First-principles data

When Mg3SnSTe3 (space group Cm) is calculated with optB86b-vdW (remark: doubtful: it includes the strain energy of another functional's geometry), the formation energy is -0.8 eV/atom.
We ran mBEEF on Ti6P2O (space group C2/m) (remark: doubtful: it includes the strain energy of another functional's geometry) and found that its formation energy is -1.4 eV/atom.
We ran hybrid DFT (HSE06) on ZrHf3O2 (space group Imma) and found that its formation energy is -1.7 eV/atom.
When MgTl2ZnF6 (space group P4/mmm) is calculated with hybrid DFT (HSE06), the formation energy is -2.6 eV/atom.
We ran hybrid DFT (HSE06) on Hg2Ba4AsP3 (space group Cm) and found that its formation energy is -1.0 eV/atom.
We ran PET-MAD-S 1.6 (machine-learned potential) on Ga2PBi (space group I-42d) and found that its formation energy is -0.2 eV/atom.
We ran DFT (r2SCAN) on SnRb2BrCl5 (space group I4mm) and found that its formation energy is -1.7 eV/atom.
We ran DFT-PBEsol on SnBa2Te3 (space group P-3m1) and found that its formation energy is -1.2 eV/atom.
We ran PET-OMat-S (machine-learned potential) on Ge8S3SeTe4 (space group Cm) and found that its formation energy is -0.1 eV/atom.
We ran DFT (LDA) on Al4AuPd (space group P4/mmm) (remark: doubtful: it includes the strain energy of another functional's geometry) and found that its formation energy is -0.6 eV/atom.
When CdHg4S5 (space group Cm) is calculated with hybrid DFT (HSE06), the formation energy is -0.4 eV/atom.
We ran SevenNet-l3i5 (machine-learned potential) on NiIr4Ru4 (space group I4/mmm) and found that its formation energy is 0.0 eV/atom.
When Y3Pd3Ag2 (space group P63/mcm) is calculated with DFT-PBEsol, the formation energy is -0.6 eV/atom.
We ran optPBE-vdW on CeGaO3 (space group Pnma) (remark: doubtful: it includes the strain energy of another functional's geometry) and found that its formation energy is -2.8 eV/atom.
When AlCdAsSe (space group R3m) is calculated with PBEsol+D3(BJ) (remark: doubtful: it includes the strain energy of another functional's geometry), the formation energy is -0.4 eV/atom.
We ran MACE-MPA-0 (machine-learned potential) on AuAgK2SeS (space group Cm) and found that its formation energy is -0.7 eV/atom.
We ran r2SCAN+rVV10 on PbSnBeMgP4 (space group I-4) (remark: doubtful: it includes the strain energy of another functional's geometry) and found that its formation energy is -0.2 eV/atom.
When Al2In3As4Sb (space group Imm2) is calculated with DFT (r2SCAN), the formation energy is -0.4 eV/atom.
When Sb4TeSe3Br4 (space group P3m1) is calculated with DFT (LDA), the formation energy is -0.5 eV/atom.
Experiment gives NaHg (Cmcm) a formation enthalpy of -43 kJ/mol, or -0.223 eV/atom (298 K). We ran DFT-PBEsol on NaHg (space group Cmcm) and found that its formation energy is -0.3 eV/atom.
When Cu4YP2 (space group P4_2/mnm) is calculated with DFT (r2SCAN), the formation energy is -0.6 eV/atom.
When Ag4Au (space group I4/mmm) is calculated with MACE-MPA-0 (machine-learned potential), the formation energy is 0.0 eV/atom.
When Co8TiLi3Si4 (space group Pm-3m) is calculated with PET-OMat-S (machine-learned potential), the formation energy is -0.5 eV/atom.
We ran DFT-PBEsol on TlSeO2F (space group P21/m) and found that its formation energy is -1.1 eV/atom.
We ran TM on SnGe3Se4S4 (space group P1) (remark: doubtful: it includes the strain energy of another functional's geometry) and found that its formation energy is -0.4 eV/atom.
When AgPdZr (space group I4mm) is calculated with mBEEF (remark: doubtful: it includes the strain energy of another functional's geometry), the formation energy is -0.6 eV/atom.
We ran MACE-MPA-0 (machine-learned potential) on SnLu2GeO7 (space group Imma) and found that its formation energy is -2.8 eV/atom.
When Ni4MnCr (space group Amm2) is calculated with DFT (r2SCAN) (remark: doubtful: it includes the strain energy of another functional's geometry), the formation energy is 0.1 eV/atom.
When Rb2Pt4Se3S3 (space group P1) is calculated with PET-OMat-S+D3(BJ) (machine-learned potential), the formation energy is -0.7 eV/atom.
When ZrS3 (P21/m) is measured, the formation enthalpy is -619.8 kJ/mol (powder, assessed value from Chemical Thermodynamics of Zirconium). We ran rev-vdW-DF2 on ZrS3 (space group P21/m) and found that its formation energy is -1.4 eV/atom.
We ran PET-OMat-S (machine-learned potential) on TaW6 (space group R-3) and found that its formation energy is -0.1 eV/atom.
When Nb2TiC (space group Pmn2_1) is calculated with MS0 (remark: doubtful: it includes the strain energy of another functional's geometry), the formation energy is -0.3 eV/atom.